According to HSEsol, Cd1 S6 Sn5 (space group Pm) (+0.75% isotropic strain within the (010) plane) has a calculated direct gap Eg,dir of 1.216 eV. At the WC level, Mg1 S4 Sc2 (space group Fd3̄m) shows a calculated direct gap Eg,dir of 1.444 eV. When Mg1 S4 Sc2 (Fd-3m) is measured, the band gap is 3.0 eV (powder, 300 K, optical). According to DFT-r2SCAN, rock-salt BaS (space group Fm3̄m) (under uniaxial strain of +1% in the [001] direction) has a calculated direct gap Eg,dir of 2.623 eV. Experimentally, unstrained BaS (NaCl type, Fm-3m) has a smallest direct gap of 3.94 eV (single crystal, 2 K, direct gap at X point). According to GW (G0W0@PBE), Mg1 O3 Sn1 (space group Pm3̄m) (at p = 10 GPa) has a calculated direct gap Eg,dir of 4.011 eV.